Calculations on NbO5Ta (P2/m) (-0.75% uniaxial strain along [010]) with DFT (PBEsol) yield a volume of 17.1 Å³ per atom. Calculations on BrMoP (P-6m2) with DFT-LDA yield a volume of 17.6 Å³ per atom. Calculations on AlGaO3 (R-3) with DFT (PBEsol) yield a volume of 9.2 Å³ per atom. With DFT (PBE), we obtain for C14 Os2Zr (at 4.5 GPa) a volume of 16.7 Å³ per atom. Experiment gives Os2Zr (P63/mmc) at ambient pressure a volume of 16.57 Å³/atom (diffraction).